First-principles data

- Ba2OsGaO6 in Fm-3m: DFT (LDA) (remark: not the ground state) maximum site-projected spin moment 1.175 μ_B
- lithium hexafluoromanganate(IV) (Li<sub>2</sub>MnF<sub>6</sub>) in No. 164: PBE+U maximum site-projected spin moment 3.000 μ_B
- Li2MnFeF7 in Imm2: DFT-r2SCAN maximum site-projected spin moment 4.530 μ_B
- Li2IrO3 in C2/m, +3% uniaxial strain along [001], other dimensions held: DFT-PBEsol maximum site-projected spin moment 0.549 μ_B, strain energy E<sub>s</sub> 1.568 meV atom⁻¹, stress along the uniaxial loading direction (positive for tension) 1.679 GPa [measured: Li2IrO3 (Fddd): ordered moment = 0.47 μB (for Ir, for a moment that rotates on an ellipse, at 5.6 K, by neutron diffraction, on a powder)]
- PbVO3 in P4mm, spins alternating (001) planes: DFT-PBEsol maximum site-projected spin moment 0.659 μ_B, total energy referenced to the ferromagnetically initialised calculation 19.31 meV per V atom
- CsK<sub>2</sub>Co<sub>2</sub>F<sub>9</sub> in No. 194: PBE+U maximum site-projected spin moment 3.230 μ_B
- Ca2LaFeO6 in R-3: PBEsol+U maximum site-projected spin moment 2.853 μ_B
- BaCo<sub>2</sub>Ge<sub>2</sub>O<sub>7</sub> in No. 63: DFT-r2SCAN maximum site-projected spin moment 2.640 μ_B
- Mg<sub>2</sub>VO<sub>4</sub> in No. 227, +1.2% shear deformation between [001] and [110]: DFT (LDA) maximum site-projected spin moment 0.920 μ_B, strain energy E<sub>s</sub> 0.334 meV atom⁻¹, tangential stress 1.101 GPa
- manganese(II) selenide (MnSe) in No. 194: HSEsol (remark: not the ground state) maximum site-projected spin moment 4.415 μ_B
- Rb<sub>2</sub>V<sub>2</sub>OF<sub>10</sub> in No. 13: DFT-r2SCAN maximum site-projected spin moment 0.000 μ_B
- Mn<sub>2</sub>PCl in No. 99: rev-vdW-DF2 maximum site-projected spin moment 3.338 μ_B
- KNiP3O9 in R3: PBE+U maximum site-projected spin moment 1.830 μ_B
- Li<sub>2</sub>FeOF<sub>3</sub> in No. 76: PBE+U maximum site-projected spin moment 4.280 μ_B
- BaCoF<sub>4</sub> in No. 36, (001) plane strained biaxially by -0.5%: DFT-PBEsol maximum site-projected spin moment 2.677 μ_B, strain energy E<sub>s</sub> 0.307 meV atom⁻¹, mean in-plane normal stress in the tension-positive convention -0.435 GPa [measured: unstrained BaCoF4 (Cmc21): ordered moment = 3.4 μB (for Co, 4.7 K)]
- LiCo<sub>2</sub>VO<sub>6</sub> in No. 12: PBE+U maximum site-projected spin moment 0.000 μ_B
- CdMnTi<sub>2</sub>O<sub>6</sub> in No. 26: DFT-r2SCAN maximum site-projected spin moment 4.540 μ_B
- BaMnIn<sub>4</sub>O<sub>8</sub> in No. 44: PBE+U maximum site-projected spin moment 4.660 μ_B
- Cd<sub>2</sub>MoSiO<sub>6</sub> in No. 225: DFT-PBEsol (remark: doubtful) maximum site-projected spin moment 0.776 μ_B
- LuZn4FeO7 in P63/mmc: DFT-r2SCAN maximum site-projected spin moment 4.140 μ_B
- MnZn<sub>4</sub>S<sub>5</sub> in No. 156, P3m1 configuration, 20% heteroatomic pairs: PBE+U maximum site-projected spin moment 4.545 μ_B
- RhCo<sub>2</sub>Ni<sub>2</sub>C<sub>2</sub> in No. 55: DFT-PBE maximum site-projected spin moment 0.180 μ_B
- CdCoF4 in Cmmm, spins alternating (110) planes: DFT-PBEsol maximum site-projected spin moment 2.534 μ_B, energy difference ΔE relative to the calculation started from ferromagnetic (FM) order -3.58 meV per Co atom
- Sr<sub>2</sub>Mn<sub>2</sub>O<sub>5</sub> in No. 55, (010) plane strained biaxially by -0.75%: DFT-r2SCAN (remark: not the ground state) maximum site-projected spin moment 3.632 μ_B, strain energy E<sub>s</sub> 1.343 meV atom⁻¹, mean in-plane normal stress in the tension-positive convention -1.942 GPa [measured: Sr2Mn2O5 (Pbam): ordered moment = 3.44 μB (for Mn, at 20 K, by neutron diffraction, on a powder)]